First-principles data

- SiSb3 in R-3m, #166: SCAN+rVV10 density of states within about 0.2 eV of the Fermi energy 0.388 states/eV per atom
- Hf4RhCu in Cmmm, #65: DFT (LDA) density of states within about 0.2 eV of the Fermi energy 0.519 states/eV per atom
- Fe6NiGe in P4/mmm, #123: DFT-PBEsol density of states within about 0.2 eV of the Fermi energy 0.842 states/eV per atom, spin polarization ratio near the Fermi energy -28.23 %, largest single-site spin moment (m_max) 2.369 μB
- CaIn in Pm-3m, #221, lattice fixed to that of CaLi: DFT-PBEsol density of states within about 0.2 eV of the Fermi energy 0.525 states/eV per atom, average Fermi velocity 8.657 10⁵ m/s, shear modulus (VRH average) 15.41 GPa, E_Hill 37.76 GPa, C11 31.82 GPa, C12 18.41 GPa
- Hf4MgC2As in P-6m2, #187, +1.6% [0001] uniaxial strain: DFT (LDA) density of states within about 0.2 eV of the Fermi energy 0.624 states/eV per atom
- Nb4Ta3Mo2 in P-3m1, #164, at p = 6 GPa: HSEsol+SOC (remark: doubtful) density of states within about 0.2 eV of the Fermi energy 0.798 states/eV per atom
- RuCuAl4 in C2/m, #12: DFT (LDA) density of states within about 0.2 eV of the Fermi energy 0.224 states/eV per atom
- Co2NiCu3Sn2 in Pm, #6: DFT (r2SCAN) density of states within about 0.2 eV of the Fermi energy 0.543 states/eV per atom, spin polarization ratio near the Fermi energy -29.49 %, largest single-site spin moment (m_max) 1.599 μB
- Zr4GaSi in I422, #97, at p = 1.5 GPa: DFT (r2SCAN) density of states within about 0.2 eV of the Fermi energy 0.693 states/eV per atom
- CrPt4AuP in P4/mmm, #123: LDA (VWN) density of states within about 0.2 eV of the Fermi energy 0.756 states/eV per atom, spin polarization ratio near the Fermi energy 64.57 %, largest single-site spin moment (m_max) 3.184 μB
- Ti3Fe2Pd in P4/mmm: vdW-DF density of states within about 0.2 eV of the Fermi energy 0.705 states/eV per atom
- D019 Fe3Ga: GAM density of states within about 0.2 eV of the Fermi energy 1.000 states/eV per atom, spin polarization ratio near the Fermi energy -62.36 %, largest single-site spin moment (m_max) 2.659 μB [expt.: Fe3Ga (Fm-3m): ordered moment 2.5 μB (for Fe)]
- TaNi7 in I4/mmm, #139: mBEEF density of states within about 0.2 eV of the Fermi energy 1.097 states/eV per atom
- Nb8Au in I4/mmm, #139, (001) plane strained biaxially by +2%: hybrid DFT (HSE06) density of states within about 0.2 eV of the Fermi energy 0.689 states/eV per atom, strain energy 11.13 meV per atom, average in-plane stress (tensile positive) 4.811 GPa
- Ni2Ag2In5Bi in P3m1, #156, (0001) plane strained biaxially by -1.5%: BEEF-vdW density of states within about 0.2 eV of the Fermi energy 0.470 states/eV per atom
- Mg2In3 in R-3m: GAM density of states within about 0.2 eV of the Fermi energy 0.381 states/eV per atom
- Nb2CO2 in R-3m, #166: rev-vdW-DF2 density of states within about 0.2 eV of the Fermi energy 0.201 states/eV per atom
- La4As2SbBi in P2/m, +2.4% uniaxial strain along [100]: DFT (r2SCAN) density of states within about 0.2 eV of the Fermi energy 0.071 states/eV per atom, strain energy 4.406 meV per atom, uniaxial stress σ (positive in tension) 1.837 GPa
- MnCo2Ni in I-4m2: DFT (LDA) density of states within about 0.2 eV of the Fermi energy 1.498 states/eV per atom, average Fermi velocity 1.891 10⁵ m/s, spin polarization ratio near the Fermi energy 16.42 %, shear modulus (VRH average) 148.0 GPa, E_Hill 374.7 GPa, C11 383.6 GPa
- Co4CuAl5 in R-3m, #166, (0001)-plane biaxial strain: +3%, cell clamped out of plane: v2-sregTM density of states within about 0.2 eV of the Fermi energy 0.629 states/eV per atom
- LaRuSn in P4/nmm, #129: DFT-PBEsol density of states within about 0.2 eV of the Fermi energy 0.975 states/eV per atom, shear modulus (VRH average) 27.34 GPa, E_Hill 73.05 GPa, C11 137.0 GPa, C12 69.01 GPa, C13 39.07 GPa
- NbCo3Si4 in R3: MS-PBEl density of states within about 0.2 eV of the Fermi energy 0.814 states/eV per atom
- Ti6MnCo in I4/mmm, at 1.5 GPa: DFT-PBEsol density of states within about 0.2 eV of the Fermi energy 1.168 states/eV per atom
- Nb2Co2In in P4/mbm: DFT (r2SCAN) density of states within about 0.2 eV of the Fermi energy 0.701 states/eV per atom